Simulation summary

Ti$_{10}$NbV$_{17}$S$_{48}$ (C2/m, #12) was studied in r²SCAN, where its mean atomic volume equals 18.4 Å3/atom.

Ta6IrGa3 (Amm2) was studied in r²SCAN, where its mean atomic volume equals 16.7 Å3/atom.

V$_{4}$Mn$_{5}$Co (P4/m, #83) was studied in r²SCAN, where its mean atomic volume equals 12.9 Å3/atom.

Rb$_{5}$AgP$_{2}$ (P6$_{3}$/mmc, #194) was studied in r2SCAN+rVV10, where its mean atomic volume equals 35.9 Å3/atom.

Within r²SCAN, Hf$_{4}$ZrNi$_{15}$ (P4/mmm, #123) is found to have a mean atomic volume of 12.7 Å3/atom.

Within r²SCAN, NdAsO$_{3}$ (Pnma, #62) is found to have a mean atomic volume of 15.3 Å3/atom.

RbCa$_{23}$Zr$_{3}$TaO$_{32}$ (Fmm2, #42) was studied in r2SCAN0, where its mean atomic volume equals 14.5 Å3/atom.

Within r2SCANh, PtIn7V7O28(SO4) (P1) is found to have a mean atomic volume of 13.4 Å3/atom.

Within r²SCAN, Li$_{4}$MgN$_{2}$ (C2/m, #12) is found to have a mean atomic volume of 10.6 Å3/atom.

Sr$_{2}$IrO$_{4}$ (distrontium iridium tetroxide) (P$\bar{6}$2m, #189) was studied in r²SCAN, where its mean atomic volume equals 13.6 Å3/atom. When Sr2IrO4 (I41/acd) is measured, the volume is 13.89 Å³/atom (diffraction).

Within r²SCAN, HgPb3 (Pm-3m) is found to have a mean atomic volume of 29.4 Å3/atom.

Hf$_{3}$PbB$_{5}$ (P$\bar{6}$m2, #187) was studied in r²SCAN, where its mean atomic volume equals 12.6 Å3/atom.

NaGaSi$_{2}$O$_{6}$ (P4$_{3}$2$_{1}$2, #96) was studied in r²SCAN, where its mean atomic volume equals 13.1 Å3/atom. In the lab, NaGaSi2O6 (C2/c) shows a volume of 10.42 Å³/atom (235 K, diffraction).

Within r2SCAN+rVV10, K$_{2}$CdGeSe$_{4}$ (I$\bar{4}$2m, #121) is found to have a mean atomic volume of 26.9 Å3/atom.

La$_{3}$N$_{4}$H$_{3}$ (Fm$\bar{3}$m, #225) was studied in r²SCAN, where its mean atomic volume equals 14.7 Å3/atom.

Rb3BiSe3 (P213) was studied in r2SCAN+rVV10, where its mean atomic volume equals 36.6 Å3/atom.

Within r²SCAN, MnB$_{4}$ (manganese tetraboride) (Pnnm, #58) is found to have a mean atomic volume of 7.2 Å3/atom. When MnB4 (C2/m) is measured, the volume is 7.33 Å³/atom (diffraction).

Within r²SCAN, Li$_{13}$W$_{15}$N$_{28}$ (R$\bar{3}$, #148) is found to have a mean atomic volume of 9.8 Å3/atom.

Y$_{15}$Zr$_{22}$N$_{40}$ (R$\bar{3}$m, #166) was studied in r²SCAN, where its mean atomic volume equals 13.6 Å3/atom.

La$_{3}$AsS$_{2}$ (I4/mmm, #139) was studied in r²SCAN, where its mean atomic volume equals 27.0 Å3/atom.

Within r²SCAN, Zr3Ge2C2 (P-3m1) is found to have a mean atomic volume of 16.3 Å3/atom.

Y3Zr2Sn2Sb (I4/mmm) was studied in r²SCAN, where its mean atomic volume equals 27.5 Å3/atom.

CaLa$_{8}$Ru$_{27}$Si$_{17}$C (Amm2, #38) was studied in r²SCAN, where its mean atomic volume equals 16.4 Å3/atom.

Y$_{7}$Bi$_{3}$O$_{10}$Cl$_{10}$ (Pm, #6) was studied in r²SCAN, where its mean atomic volume equals 18.2 Å3/atom.